Calculated properties

crystal	symmetry	case	measured	theory	remark	result
rock salt LiCl	#225	+3% biaxial strain in the (110) plane	-	DFT-PBEsol	doubtful	hole eff. mass (directional harmonic avg.) 1.102 m_0
ordered PbZr$_{0.5}$Ti$_{0.5}$O$_{3}$	#25	+1% biaxial strain in the (001) plane, other dimensions held	-	DFT-PBEsol	-	computed energy gap 2.30 eV
ordered InSe$_{0.5}$S$_{0.5}$	#6	-1% uniaxial strain along [100]	-	PBE+D3(BJ)	-	computed minimum direct energy gap 0.579 eV
ordered Ge$_{0.5}$Si$_{0.5}$CrTe$_{3}$	#146	+1.5% shear strain between [1-100] and [11-20]	-	rVV10	-	net spin moment 0.60 μB per atom
Mg$_{4}$VN$_{4}$	#215	-1.2% biaxial strain in the (110) plane	-	LAK	-	computed energy gap 0.00 eV
ScIn3N4	P3m1	-	-	PET-MAD-S 1.6 (machine-learned potential)	-	atomic volume 15.3 Å3/atom
Ta$_{2}$WTiO$_{8}$	#6	-	-	MACE-MPA-0 (machine-learned potential)	doubtful: it relaxed to a cell whose proportions differ from the given one's by over 8%	K$_{0}$ 168 GPa
Mn$_{2}$CoFe	#123	-	-	DFT-PBEsol	-	lowest zone-center optical phonon frequency (negative if imaginary) 207.2 1/cm
ordered Sr$_{0.5}$Ca$_{0.5}$FeO$_{3}$	#123	-	-	DFT-PBE	-	a-axis length 3.820 angstrom; unit-cell edge length c 7.626 angstrom; volumetric mass density 5.005 g/cc; avg. NN distance r$_{NN}$ 2.058 angstrom; shortest center-to-vertex distance in the Ca coordination polyhedron 2.661 angstrom; maximum distance from Ca to its first-shell neighbors 2.701 angstrom
NaBiTi2O6	R3	-0.8% uniaxial strain along [0001]	unstrained NaBiTi2O6 (alloy, R3c): band gap = 3.26 eV (diffuse reflectance)	DFT-PBEsol	-	computed minimum direct energy gap 2.781 eV
ordered Mg$_{0.2}$Cd$_{0.8}$Te	#44	-	-	MACE-MPA-0 (machine-learned potential)	-	polycrystalline shear modulus in the Voigt-Reuss-Hill approximation 11.89 GPa; VRH Young's modulus 31.82 GPa
TiWO5	I4mm	at 12 GPa	-	DFT-PBE	-	a-axis length 5.127 angstrom; unit-cell edge length c 8.583 angstrom; volumetric mass density 4.588 g/cc; avg. NN distance r$_{NN}$ 1.816 angstrom; shortest center-to-vertex distance in the Ti coordination polyhedron 1.806 angstrom; maximum distance from Ti to its first-shell neighbors 1.855 angstrom
CaTiO2Te	P3m1	+6.75% shear strain between [0001] and [1-100]	-	DFT-r2SCAN	-	computed energy gap 0.00 eV
HfPtSe$_{4}$	#10	+0.8% biaxial strain in the (100) plane	-	PBE+D3(BJ)	-	a-axis length 5.836 angstrom; lattice parameter b 3.772 angstrom; unit-cell edge length c 6.159 angstrom; volumetric mass density 8.448 g/cc; avg. NN distance r$_{NN}$ 2.578 angstrom; shortest center-to-vertex distance in the Pt coordination polyhedron 2.549 angstrom
MnFe$_{2}$Pt$_{3}$Ni$_{6}$	#25	-	-	MACE-MPA-0 (machine-learned potential)	-	K$_{0}$ 206 GPa
LaScO3	P3m1	on the lattice of LaLuO3	unstrained LaScO3 (Pnma): band gap = 6.0 eV (onset of optical conductivity)	DFT-PBE	-	computed energy gap 3.42 eV
In$_{4}$GaAlN$_{6}$	#156	+1% uniaxial strain along [11-20]	-	PET-OMat-S (machine-learned potential)	-	atomic volume 14.5 Å3/atom
L12 Ni$_{3}$Mn	-	-	volume = 11.60 Å³/atom (diffraction)	revTPSS	-	atomic volume 10.8 Å3/atom
InGaZnO$_{4}$	#160	+1% uniaxial strain along [11-20]	-	DFT-PBEsol	-	strain energy 0.458 meV atom⁻¹; axial stress under uniaxial loading (tensile positive) 1.509 GPa
ordered Sn$_{0.5}$Si$_{0.5}$O$_{2}$	#65	-	-	r2SCAN+rVV10	-	effective mass of electrons 0.30 m_0
ZnGeN2	P-6m2	-	-	PBE+D3(BJ)	-	lowest zone-center optical phonon frequency (negative if imaginary) -221.8 1/cm
Hf$_{2}$ZrC$_{3}$	#65	-	-	DFT-PBEsol	doubtful: it includes the strain energy of another functional's geometry	ΔE vs. I4/mmm order 0.021 meV atom⁻¹
Ba4CoTaO8 (barium cobalt tantalum oxide)	Cmmm	-	-	DFT-r2SCAN	-	maximum atom-resolved spin moment 3.020 Bohr magnetons
β-Cu$_{2}$P$_{2}$O$_{7}$	-	+0.5% biaxial strain in the (100) plane	-	PBE+U+D3(BJ)	not the ground state	net spin moment 0.18 μB per atom